Simulation summary

Crystal	Space group	System	Method	Remark	Magnetization M [Bohr magnetons per atom]	experiment
CrHf$_{4}$C$_{2}$N$_{3}$	No. 107	on the lattice of Ti4CrC2N3	DFT (r2SCAN)	-	0.21	-
Ni$_{3}$Pd$_{3}$Fe$_{2}$	No. 47	-2% biaxial strain in the (001) plane	vdW-DF	-	1.13	-
Mn$_{3}$Co$_{5}$	No. 25	-	DFT-PBEsol	-	0.34	-
Ga$_{4}$Ti$_{2}$Er	No. 139	-	DFT-PBEsol	doubtful: the run may have ended in a false, metastable or unconverged electronic or spin state	0.36	saturation moment per atom = 1.286 μB (magnetisation)
AlCo$_{4}$Ti$_{5}$	No. 123	-3% biaxial strain in the (110) plane	WC	doubtful	0.22	-
NiCoFeMn	No. 160	+4.5% biaxial strain in the (0001) plane	DFT (r2SCAN)	-	2.18	unstrained NiCoFeMn (fcc, Fm-3m): saturation moment per atom = 0.19 μB (as-cast, not at 0 K)
CMn2	C2/m	spins parallel	DFT (r2SCAN)	-	1.68	-
MnAu3Al	P21/m	-	r²SCAN+rVV10	-	0.84	-
GaNiMg$_{2}$O$_{6}$	No. 146	+0.5% biaxial strain in the (0001) plane	vdW-DF2	-	0.10	-
TiMn$_{2}$ZnO$_{6}$	No. 146	+0.75% biaxial strain in the (0001) plane	DFT (r2SCAN)	-	0.20	-
VZrS$_{3}$Se	No. 6	-1.5% uniaxial strain along [010]	vdW-DF	-	0.17	-
Ga$_{8}$EuSr	No. 12	-	DFT (r2SCAN)	-	0.69	-